{"formula": "Y4CuAg2In", "sg": "R-3m", "case": "on the lattice of La4CuAg2In", "xc": "PBEsol", "theoretical energy band gap [eV]": 0.00}
{"formula": "alpha′-Ga₂S₃", "sg": "Cc", "case": "+1.2% (001) biaxial strain", "xc": "PBEsol", "effective mass of electrons [m0]": 0.23}
{"formula": "intermetallic V₅Mn₃", "sg": "P4/mmm", "xc": "PET-OMat-S (machine-learned potential)", "C44 [GPa]": 83.91, "Hill-averaged Poisson ratio": 0.303, "polycrystalline P-wave velocity [km s⁻¹]": 6.954, "transverse wave speed c_T in a polycrystalline solid [km s⁻¹]": 3.698, "Θ_D (elastic) [K]": 534.1}
{"formula": "intermetallic SrAgAl₃Ga₃", "sg": "P4mm", "case": "-0.5% (100) biaxial strain", "xc": "r2SCAN", "mean atomic volume [Å^3/atom]": 20.2}
{"formula": "SrInAs", "sg": "P-6m2", "xc": "TM", "average DOS within approximately ±0.2 eV of the Fermi level [states/eV per atom]": 0.397, "average electron speed at the Fermi level [10⁵ m/s]": 5.674}
{"formula": "V3Te4", "sg": "C2/m", "case": "+1.5% shear strain between [100] and [010]", "xc": "PBEsol+DMFT", "largest screened d-shell local moment in the paramagnetic phase [μB]": 2.348, "maximum instantaneous local moment of a d shell [μB]": 2.769}
{"formula": "SrCo2O3", "sg": "Cmmm", "case": "+1.12% shear strain between [001] and [010]", "xc": "HSE06", "remark": "doubtful", "theoretical energy band gap [eV]": 1.93}
{"formula": "La₂Cu₂O₅ (lanthanum copper oxide)", "sg": "Pbam", "xc": "BEEF-vdW", "average DOS within approximately ±0.4 eV of the Fermi level [states/eV per atom]": 0.247}
{"formula": "intermetallic Mg₂Sc₂Co", "sg": "I4/mmm", "xc": "PBEsol+SOC", "remark": "doubtful: the k-mesh, or the interpolation on it, may be too coarse", "total magnetic moment per atom [μB per atom]": 0.11}
{"formula": "K₂Se₅ (potassium selenide)", "sg": "C2/m", "xc": "PBEsol", "K_0 [GPa]": 22}
{"formula": "intermetallic Ta₃Ni₄", "sg": "I4/mmm", "xc": "r2SCAN", "mean atomic volume [Å^3/atom]": 13.7}
{"formula": "InMnVF₆ (indium manganese vanadium fluoride)", "sg": "P312", "xc": "mBEEF", "E_form [eV/atom]": -2.76}
{"formula": "Cu₉In₂Ge (copper indium germanide)", "sg": "P4/mmm", "case": "-1% (110) biaxial strain", "xc": "HISS+SOC", "average DOS within approximately ±0.4 eV of the Fermi level [states/eV per atom]": 0.238, "strain energy [meV/atom]": 1.839, "average in-plane stress (σ_xx + σ_yy)/2 (tensile > 0) [GPa]": -2.155}
{"formula": "zinc-blende AlP", "sg": "F-43m", "xc": "r2SCAN", "harmonic average of the effective mass of holes over crystal directions [m0]": 0.363}
{"formula": "LiCaLuF₆ (lithium calcium lutetium fluoride)", "sg": "P3", "xc": "WC", "mean atomic volume [Å^3/atom]": 11.1}
{"formula": "BaFe₄O₇ (barium iron oxide)", "sg": "P6₃/m", "xc": "r2SCAN", "remark": "not the ground state", "mean atomic volume [Å^3/atom]": 13.5, "measured": "volume = 13.27 Å³/atom (diffraction)"}
{"formula": "Y₂ScBiS₆ (yttrium scandium bismuth sulfide)", "sg": "C2/m", "xc": "B3LYP", "theoretical energy band gap [eV]": 1.79}
{"formula": "ordered ScP₀.₅As₀.₅", "sg": "R-3m", "xc": "rev-vdW-DF2", "average DOS within approximately ±0.2 eV of the Fermi level [states/eV per atom]": 0.135}
{"formula": "SrGa₂As₂ (strontium gallium arsenide)", "sg": "P6₃/mmc", "case": "in the unit cell of SrGa₂P₂", "xc": "r2SCAN", "⟨d_NN⟩ [angstrom]": 2.550, "average of the 3 shortest interatomic distances from the As site [angstrom]": 2.465}
{"formula": "Y6FeSb2", "sg": "P-62m", "xc": "HSE12", "total magnetic moment per atom [μB per atom]": 0.09}
{"formula": "SrAu₂GeS₄", "sg": "I222", "xc": "SevenNet-l3i5 (machine-learned potential)", "remark": "doubtful: it relaxed to a cell whose proportions differ from the given one's by over 8%", "mean atomic volume [Å^3/atom]": 25.7}
{"formula": "SrFe₂Se₆ (strontium iron selenide)", "sg": "P-31m", "xc": "PBEsol", "remark": "doubtful: the cell's symmetry or starting geometry may have kept it from a lower structure", "total magnetic moment per atom [μB per atom]": 0.18}
{"formula": "NiV2O6", "sg": "Cmmm", "xc": "PBEsol", "remark": "doubtful", "E_form [eV/atom]": -1.98}
{"formula": "Ca2PI", "sg": "P3m1", "xc": "PBEsol", "E_form [eV/atom]": -1.44}
{"formula": "Ir4Sb4TeS3", "sg": "R3", "xc": "LDA", "E_form [eV/atom]": -0.53}
{"formula": "TlSbF₆", "sg": "R-3m", "case": "C2/m starting geometry", "xc": "PBEsol", "Θ_D (elastic) [K]": 150.0}
{"formula": "intermetallic Fe₂Co₂In", "sg": "R-3m", "xc": "PBEsol", "theoretical energy band gap [eV]": 0.00}
{"formula": "PuPd₃C (plutonium palladium carbide)", "sg": "Pm-3m", "xc": "LDA", "E_form [eV/atom]": 0.02}
{"formula": "NpTe₂ (neptunium telluride)", "sg": "P4/nmm", "xc": "mBEEF", "average DOS within approximately ±0.2 eV of the Fermi level [states/eV per atom]": 1.444, "spin polarisation near the Fermi level [%]": 90.04, "largest on-site spin moment [μB]": 4.023}
{"formula": "C", "sg": "Fd-3m", "xc": "GFN1-xTB (tight binding)", "mean atomic volume [Å^3/atom]": 5.6, "measured": "volume = 5.67 Å³/atom (293 K, diffraction)"}
{"formula": "ZnHg4S2Se3", "sg": "I-4m2", "xc": "r2SCAN", "E_form [eV/atom]": -0.35}
{"formula": "NiOBr", "sg": "Pmmn", "xc": "HSE06", "theoretical energy band gap [eV]": 0.00}